DFT (r2SCAN) gives ErFeZn2 (#164) a V/N of 17.3 Å³/atom.

DFT (r2SCAN) predicts that ZnHfO3 (P21) has a V/N of 11.7 Å³/atom.

In the lab, Ni2P (P-62m) shows a volume of 11.17 Å³/atom (diffraction). r2SCAN+rVV10 predicts that hexagonal dinickel phosphide has a V/N of 10.8 Å³/atom.

DFT (r2SCAN) predicts that Ga3O2N (#62) has a V/N of 13.1 Å³/atom.

r2SCAN+rVV10 gives Bi2Sb3P3 (#2) a V/N of 27.9 Å³/atom.

r2SCAN+rVV10 gives Mg2BeB2C3 (Amm2) a V/N of 9.4 Å³/atom.

DFT (r2SCAN) predicts that CaRuSiO5 (#15) has a V/N of 11.6 Å³/atom.

DFT (r2SCAN) predicts that LaY2GaO6 (#4) has a V/N of 14.4 Å³/atom.

DFT (r2SCAN) predicts that Li2MgTc2O6 (P21) has a V/N of 10.3 Å³/atom.

hybrid DFT (HSE06) predicts that FeNb5O14 (#2) has a V/N of 13.3 Å³/atom.

r2SCAN+U gives YCrNbO6 (#7) a V/N of 11.5 Å³/atom.

r2SCAN+rVV10 predicts that GdBi3O6 (#205) has a V/N of 17.1 Å³/atom.